DFT results

## cinnabar HgTe, Fe at the Hg position, 1 out of 12
PBEsol results
remark: doubtful: the moment doesn't fit the electron count, so bands are partly filled on this k-mesh
net spin moment of the cell: 3.889 μB
largest spin moment on one atom: 3.069 μB

## Fe5GaP [P4/mmm]
LDA results
density of states within about 0.4 eV of the Fermi level: 0.974 states/eV per atom
spin polarisation near the Fermi level: -61.96 %
largest spin moment on one atom: 2.228 μB

## Rb2BaCd2SeS3 [Cm]
PBEsol results
formation energy: -1.15 eV/atom

## KRbCo4Se4 [Cmmm]
LDA results
computed band gap: 0.00 eV

## La3ScZn4 [P4/mmm]
PBEsol results
density of states within about 0.4 eV of the Fermi level: 0.984 states/eV per atom

## NbIr(100) surface [Pmma], 13.7 Å slab
rev-vdW-DF2 results
work function: 4.57 eV

## La2PdZn [P21/m]
rev-vdW-DF2 results
density of states within about 0.2 eV of the Fermi level: 0.918 states/eV per atom

## Zr2TiMo3N6 [P312]
r²SCAN results
lattice constant a: 5.081 Å
lattice constant c: 5.723 Å

## zinc-blende ZnTe, Pt at the Zn position, 1 out of 16
GAM results
remark: doubtful
net spin moment of the cell: 0.247 μB
largest spin moment on one atom: 0.080 μB

## ZrTa2SiC4 [P3m1]
PBEsol results
bulk modulus: 190 GPa

## Sc3As2S [C2/c]
r²SCAN results
mean distance from S to its 6 nearest neighbours: 2.698 Å

## Hf2TiVO8 [Imm2]
r²SCAN results
mean distance from Ti to its 6 nearest neighbours: 1.981 Å

## La2PdNiCu(110) surface [P21/m], 14.1 Å slab
HSE06 results
density of states within about 0.2 eV of the Fermi level: 0.554 states/eV per atom

## Ta2Se [P4/nmm], sheet, number of layers: 2
HSE06+D3(BJ) results
work function: 3.60 eV

## scheelite-type CaMoO4 [I41/a]
PBEsol+U results
computed widest gap near the Fermi level: 3.468 eV
computed gap between filled and empty levels: 3.468 eV
expt.: band gap 4.76 eV (single crystal, optical absorption edge)

## CoPt2Ni [I4/mmm]
PBEsol results
remark: without LO-TO splitting
highest zone-center phonon frequency: 242 cm-1

## Fe3Co3Pt [I4mm]
r²SCAN results
volume: 12.0 Å³/atom

## Ba2Zn7Al [P-4m2], Au at the Zn position (site 4 of 5), dopant: Au, 7.14%
r²SCAN results
density of states within about 0.4 eV of the Fermi level: 0.559 states/eV per atom

## Ir4Sb4Te3S [R3]
HSE06 results
hole mass (harmonic mean over directions): 0.274 m_e
energy of mixing from IrSbTe and IrSbS in the P213 structure: 49.69 meV/atom

## Hf6CrSn2 [P-62m]
rSCAN results
computed band gap: 0.00 eV

## V2Ru3 [I4/mmm]
HSEsol results
density of states within about 0.4 eV of the Fermi level: 0.515 states/eV per atom

## Ni4Al(001) surface [I4/m], 3.5 Å slab
r2SCAN+rVV10 results
work function: 4.88 eV

## RhPt2Cu4Ni [I4/mmm]
r2SCAN+rVV10 results
formation energy: -0.01 eV/atom

## RuPt [R-3m], neutral Pt vacancy, 32-atom simulation cell
WC results
density of states within about 0.4 eV of the Fermi level: 1.295 states/eV per atom

## V3Mo2Ru(010) surface [Cmmm], 19.2 Å slab
SG4 results
work function: 4.49 eV

## 1T-PtS2 [P-3m1], Zn at the Pt position, 1 out of 9
r2SCAN+rVV10 results
lattice constant a: 3.563 Å
lattice constant c: 4.996 Å
mean distance from the doped site to its 6 nearest neighbours: 2.459 Å
change in volume per atom: -3.268 %

## SrAu2ZnGa [I-4m2]
PET-OMat-S (machine-learned potential) results
elastic constant C44: 18.06 GPa
Poisson's ratio (Hill average): 0.409
longitudinal speed of sound in a polycrystal: 2.900 km/s
transverse speed of sound in a polycrystal: 1.137 km/s
elastic Debye temperature: 136.4 K

## Ca4O3F2 [C2/m]
SevenNet-0+D3(BJ) (machine-learned potential) results
remark: without LO-TO splitting
highest zone-center phonon frequency: 460 cm-1

## BaW4O12 [Im-3m], Mo at the W position, 1 out of 8
r2SCAN+SOC results
density of states within about 0.4 eV of the Fermi level: 0.172 states/eV per atom

## Mo3Ir [Pm-3n], Ga substituting for Ir, 1 in 8
WC results
density of states within about 0.4 eV of the Fermi level: 1.003 states/eV per atom

## Na3CrO4(100) surface [I-42m], 7.5 Å slab
PET-OMat-S (machine-learned potential) results
surface energy: 0.67 J/m2

## La2AgAu3Sn4 [P-4m2], neutral Au-on-La antisite, 30-atom simulation cell
r²SCAN results
mean outward shift of the defect site's first shell of neighbours: 0.024 Å
largest shift of a host atom: 0.277 Å